r2SCAN run on triclinic WSc23Se24S24 [P1, #1] finished: theoretical band gap = 0.1 eV
r2SCAN run on orthorhombic NiGdGe [Pnma, #62] finished: theoretical band gap = 0.0 eV
r2SCAN+rVV10 run on orthorhombic AuErBaSe3 [Cmcm, #63] (remark: 4f levels left out) finished: theoretical band gap = 1.5 eV
HSE06 run on hexagonal Zr2SiN [P6_3/mmc, #194] finished: theoretical band gap = 0.0 eV
r2SCAN+rVV10 run on orthorhombic Sn2CuLa3 [Pnma, #62] finished: theoretical band gap = 0.0 eV
r2SCAN+rVV10 run on hexagonal Sn3BaO4 [P-62c, #190] finished: theoretical band gap = 2.1 eV
HSE06 run on triclinic PdBi8Si7O28 [P1, #1] finished: theoretical band gap = 1.2 eV
HSE06 run on monoclinic Ga7InN8 [Cm, #8] finished: theoretical band gap = 2.7 eV
r2SCAN run on C15b Ni5Hf finished: theoretical band gap = 0.0 eV
HSE06 run on famatinite-type GaIn3As4 [I-42m, #121] finished: theoretical band gap = 0.6 eV; vs experiment: In0.75Ga0.25As (alloy, F-43m): band gap = 0.57 eV (12 K, band-to-band photoluminescence peak)
HSE06 run on Cu2TeCl2 [R3] finished: theoretical band gap = 1.3 eV
GW (G₀W₀@HSE06) run on Ag2BeSnTe4 [I-42m], start: HSE06 finished: theoretical band gap = 0.6 eV
HSE06 run on tetragonal CuAg2SbS4 [I-42m, #121] finished: theoretical band gap = 0.9 eV
HSE06 run on spinel cadmium gallate finished: theoretical band gap = 3.5 eV; vs experiment: band gap = 3.5 eV (powder, diffuse reflectance)
HSE06 run on rhombohedral Y4Ba3O9 [R3, #146] finished: theoretical band gap = 5.2 eV; vs experiment: band gap = 5.59 eV (powder, diffuse reflectance)
HSE06 run on orthorhombic MoZrN2 [Pnma, #62] finished: theoretical band gap = 0.0 eV